DFT results

We ran PET-OMat-S (machine-learned potential) on trigonal TiSiC2 [P3m1, No. 156] (+2% (0001) biaxial strain, out-of-plane dimension fixed) (remark: without LO-TO splitting) and found that its highest optical phonon frequency at Γ is 692 1/cm.
We ran PET-OMat-S (machine-learned potential) on trigonal C3Si [P3m1, No. 156] (remark: without LO-TO splitting) and found that its highest optical phonon frequency at Γ is 1084 1/cm.
When LaHg2 [P6/mmm] (-2% biaxial strain in the (0001) plane) is calculated with r²SCAN (remark: without LO-TO splitting), the highest optical phonon frequency at Γ is 130 1/cm.
We ran GGA-PBE on trigonal CaBe2CS [P3m1, No. 156] (remark: without LO-TO splitting) and found that its highest optical phonon frequency at Γ is 840 1/cm.
We ran SevenNet-0 (machine-learned potential) on cubic ordered Ba0.5Ca0.5HfO3 [Fm-3m, No. 225] (remark: without LO-TO splitting) and found that its highest optical phonon frequency at Γ is 823 1/cm.
We ran GGA-PBEsol on α-zirconium [P63/mmc, No. 194] (shear strain of +3.38% between the [0001] and [1-100] directions) (remark: without LO-TO splitting) and found that its highest optical phonon frequency at Γ is 168 1/cm.
We ran PET-OMat-S (machine-learned potential) on tetragonal SrCoAsO2 [P4/mmm, No. 123] (remark: without LO-TO splitting) and found that its highest optical phonon frequency at Γ is 327 1/cm.
When ScGaN2 [R3m] is calculated with GGA-PBE (remark: without LO-TO splitting), the highest optical phonon frequency at Γ is 619 1/cm.
When InCu3O2 [R-3m] is calculated with SevenNet-0 (machine-learned potential) (remark: doubtful: it relaxed to a cell whose proportions differ from the given one's by over 8%; without LO-TO splitting), the highest optical phonon frequency at Γ is 571 1/cm.
We ran PET-OMAD-S+D3(BJ) (machine-learned potential) on a 2D sheet of bismuth sulfide (Bi2S3) (remark: without LO-TO splitting) and found that its highest optical phonon frequency at Γ is 286 1/cm.
When rhombohedral ordered HfGe0.5Sn0.5 [R3m, No. 160] is calculated with GGA-PBE (remark: without LO-TO splitting), the highest optical phonon frequency at Γ is 202 1/cm.
We ran optB88-vdW on hexagonal chromium disilicide (at 1.5 gigapascals) (remark: without LO-TO splitting) and found that its highest optical phonon frequency at Γ is 457 1/cm. As measured, CrSi2 (P6222) has a highest zone-centre phonon of 456 cm⁻¹ (the highest Raman-active mode, at 295 K, by Raman spectroscopy, on a single crystal).
We ran PET-OMat-S (machine-learned potential) on CaZnSn2 [P4/mmm] (remark: without LO-TO splitting) and found that its highest optical phonon frequency at Γ is 204 1/cm.
When rhombohedral ordered Ga0.5Al0.5As0.5Sb0.5 [R3m, No. 160] is calculated with GGA-PBE (remark: without LO-TO splitting), the highest optical phonon frequency at Γ is 339 1/cm.
When In2GaSb3 [I-4m2] is calculated with PET-OMAD-S (machine-learned potential) (remark: without LO-TO splitting), the highest optical phonon frequency at Γ is 199 1/cm.
We ran PBE+D3(BJ) on trigonal VSn2S6 [P-3m1, No. 164] (remark: without LO-TO splitting) and found that its highest optical phonon frequency at Γ is 372 1/cm.
We ran SevenNet-0 (machine-learned potential) on tetragonal Co2ZrSi6 [I4/mmm, No. 139] (remark: without LO-TO splitting) and found that its highest optical phonon frequency at Γ is 381 1/cm.
When monoclinic TaSbO5 [Pm, No. 6] is calculated with MACE-MPA-0 (machine-learned potential) (remark: doubtful; without LO-TO splitting), the highest optical phonon frequency at Γ is 854 1/cm.
We ran r²SCAN on tetragonal ordered AlAs0.5Sb0.5 [P-4m2, No. 115] (remark: without LO-TO splitting) and found that its highest optical phonon frequency at Γ is 366 1/cm.
We ran SevenNet-l3i5 (machine-learned potential) on EuAgO2 [R-3m] (remark: without LO-TO splitting) and found that its highest optical phonon frequency at Γ is 506 1/cm.
We ran SevenNet-l3i5 (machine-learned potential) on Ti3TaO8 [Immm] (remark: without LO-TO splitting) and found that its highest optical phonon frequency at Γ is 719 1/cm.
When tetragonal Ga2Al3NAs4 [I-4m2, No. 119] is calculated with PET-OMat-S (machine-learned potential) (remark: without LO-TO splitting), the highest optical phonon frequency at Γ is 464 1/cm.
We ran MACE-MPA-0 (machine-learned potential) on Cu3Au-type TiZn3 (remark: without LO-TO splitting) and found that its highest optical phonon frequency at Γ is 222 1/cm.
When anatase titanium dioxide (+2% (001) biaxial strain, out-of-plane dimension fixed) is calculated with LDA (remark: without LO-TO splitting), the highest optical phonon frequency at Γ is 583 1/cm. Measurements on unstrained TiO2 (anatase, I41/amd) find a highest zone-centre phonon of 639 cm⁻¹ (powder, Raman).
When trigonal GaBAsSb [P3m1, No. 156] is calculated with GGA-PBEsol (remark: without LO-TO splitting), the highest optical phonon frequency at Γ is 713 1/cm.
We ran GGA-PBE on trigonal Sc2InN3 [P-3m1, No. 164] (at 4.5 gigapascals) (remark: without LO-TO splitting) and found that its highest optical phonon frequency at Γ is 617 1/cm.
When rutile tin dioxide [P42/mnm, No. 136] (at 4 gigapascals) is calculated with GGA-PBEsol (remark: without LO-TO splitting), the highest optical phonon frequency at Γ is 758 1/cm. Experiment gives SnO2 (rutile (cassiterite), P42/mnm) at ambient pressure a highest zone-centre phonon of 773 cm⁻¹ (Raman).
When a 2D sheet of magnesium iodide (MgI2) (uniaxial strain of +1.6% in the sheet plane, transverse to the shortest primitive vector) is calculated with MS2 (remark: without LO-TO splitting), the highest optical phonon frequency at Γ is 285 1/cm.
We ran GGA-PBE on rhombohedral ordered RuGe0.25Si0.75 [R3, No. 146] (remark: without LO-TO splitting) and found that its highest optical phonon frequency at Γ is 424 1/cm.
We ran SevenNet-0 (machine-learned potential) on monoclinic ordered Hf0.5Ti0.5WSi2 [Pm, No. 6] (remark: without LO-TO splitting) and found that its highest optical phonon frequency at Γ is 397 1/cm.
When hexagonal NaAuTe [P63/mmc, No. 194] (ε_[0001] = +1%, uniaxial) is calculated with r²SCAN (remark: without LO-TO splitting), the highest optical phonon frequency at Γ is 128 1/cm.
We ran PET-OMAD-S (machine-learned potential) on Cd2HgS2Se [P3m1] (remark: without LO-TO splitting) and found that its highest optical phonon frequency at Γ is 280 1/cm.